Al8Se7S [P3m1, trigonal], As incorporated on the Se sublattice (site 4 of 7), on 1 of 28 sublattice sites by PBE+D3(BJ) => ΔE_sub 1.95 eV
Fe2CoAl [P4/mmm, tetragonal] by EAM (force field) (remark: doubtful: it relaxed to a cell whose proportions differ from the given one's by over 8%) => atomic volume 12.4 Å³/atom
(11-20)-oriented O3-KCrS2 surface, 7.2-Å-thick slab by DFT (PBEsol) => E_vac − E_VBM 3.27 eV
GaAlSb2 [R3m], (11-20) surface, 6.5 Å film by DFT (PBEsol) => average nearest-neighbor distance 2.655 angstrom, height difference between the highest and lowest nuclei in the film 4.905 angstrom, minimum atomic pair distance r_min 2.641 angstrom
GeSb2S4, neutral Ge vacancy in a sheet, 28-atom cell by PBE0@PBE (remark: doubtful) => E_vac − E_VBM 6.55 eV
(001)-oriented alpha-cristobalite SiO2 surface [P41212, tetragonal], 8.8-Å-thick slab by HSE06@PBE => calculated smallest valence-to-conduction band gap at the same k-point 5.509 eV; vs measured: bulk SiO2 (P42/mnm): optical gap = 8.75 eV (single crystal, 290 K, optical absorption threshold)
(010)-oriented Ni2GeSi surface [P21/m, monoclinic], 5.1-Å-thick slab by PW91 => vacuum work function 4.33 eV
Ga2B2Sb3P [Fmm2, orthorhombic] by PET-OMat-S (machine-learned potential) => speed of sound (longitudinal, polycrystalline) 4.883 km/s, aggregate shear-wave velocity VS 2.784 km/s, Debye characteristic temperature from elastic data 331.2 K
LiPt7 [Fm-3m, cubic], Ag incorporated on the Pt sublattice (next to 2 Li and 10 Pt), on 1 of 28 sublattice sites by r2SCAN meta-GGA (remark: doubtful: the cell isn't fully relaxed) => density of states N(E) averaged over approximately EF ± 0.4 eV 0.941 states/eV per atom
Nb2CP [P63/mmc, hexagonal], Mo incorporated on the Nb sublattice, on 1 of 16 sublattice sites by rSCAN (remark: doubtful: it includes the strain energy of another functional's geometry) => ΔE_sub 1.31 eV
SnSi11 [R3, rhombohedral], neutral H at an interstitial site, 24-atom supercell, Si-rich conditions by DFT-LDA => ΔEf 1.15 eV
double perovskite Ba2ZnWO6, neutral Zn monovacancy, 40-atom host supercell by DFT (PBEsol) (remark: doubtful: the moment doesn't fit the electron count, so bands are partly filled on this k-mesh) => calculated width of the largest electronic gap close to EF 2.968 eV, calculated energy gap between occupied and unoccupied states 0.000 eV